Computed values

DFT-PBEsol run on orthorhombic HfZrTi2Se8 [C222], -1.5% (010) biaxial strain finished: volume per atom = 22.8 Å3/atom
MACE-MPA-0 (machine-learned potential) run on hexagonal MnBC [P-6m2] (remark: without LO-TO splitting) finished: highest-frequency Γ mode without LO–TO splitting = 937 cm^-1
r2SCAN+D3(BJ) run on monoclinic As2STe2 [Cm], keeping the Sb2STe2 lattice finished: nearest-neighbor distance averaged over all atoms = 2.535 Å, mean first-shell distance at the As site = 2.722 Å
PET-OMat-S (machine-learned potential) run on InGaAl5As7 [Cm] finished: volume per atom = 24.3 Å3/atom
DFT-PBEsol run on NbS2 (niobium disulfide), 2D sheet finished: density of states N(E) averaged over approximately EF ± 0.2 eV = 0.839 states/eV per atom, average in-plane Young's modulus of the sheet = 93.74 N/m
DFT (r2SCAN) run on HfS2 (hafnium disulfide), 2D sheet, biaxial strain ε∥ = +3% finished: conduction band minimum below the vacuum level = 4.92 eV
DFT-PBE run on tetragonal ordered Mo0.5W0.5 [P4/mmm] finished: density of states N(E) averaged over approximately EF ± 0.2 eV = 0.775 states/eV per atom, avg. Fermi velocity vF = 6.919 10⁵ m/s
PET-OMat-S (machine-learned potential) run on Sc5Al3N8 [C2/m] finished: volume per atom = 10.4 Å3/atom
DFT-PBEsol run on cubic RbGeI3 (rubidium germanium iodide) [Pm-3m] finished: crystallographic density Dx = 4.473 g/cm3, nearest-neighbor distance averaged over all atoms = 3.166 Å, lattice constant a = 5.848 Å, mean distance d_avg of the 6 nearest atoms from the Ge site = 2.924 Å; vs experiment: a = 5.994 Å (diffraction)
PET-OMAD-S (machine-learned potential) run on cubic Pd3Hg [Pm-3m] finished: bulk modulus = 159 GPa
DFT-PBE run on hexagonal CoAl (cobalt aluminide) [P-6m2] finished: crystallographic density Dx = 5.813 g/cm3, nearest-neighbor distance averaged over all atoms = 2.466 Å, lattice constant a = 2.735 Å, lattice constant c = 3.789 Å, mean distance d_avg of the 12 nearest atoms from the Al site = 2.601 Å; vs experiment: CoAl (B2, Pm-3m): density = 6.14 g/cm³ (from lattice parameters)
DFT-PBE run on orthorhombic Pr5Co2In4 [Pbam] finished: lattice constant a = 8.255 Å, unit-cell parameter b = 18.51 Å, lattice constant c = 3.748 Å
DFT-PBEsol run on Ca2NbSnO6 [I4/m], at 5 GPa finished: volume per atom = 12.2 Å3/atom
DFT-PBE run on tetragonal Pb2HfZrO6 [P4/mmm] finished: lowest Γ-point phonon frequency excluding acoustic modes (imaginary reported as negative) = -117.8 cm^-1
DFT (r2SCAN) run on Ba2TiTaO6 [P4/mmm] finished: lattice constant a = 4.052 Å, lattice constant c = 8.122 Å, crystallographic density Dx = 7.465 g/cm3, nearest-neighbor distance averaged over all atoms = 2.173 Å, minimum distance from O to its nearest neighbors = 2.005 Å, longest O bond length in the first coordination shell = 2.056 Å
DFT-PBE run on tetragonal Cs2LiAsI6 [P4/mmm], +1% (001) biaxial strain finished: volume per atom = 43.7 Å3/atom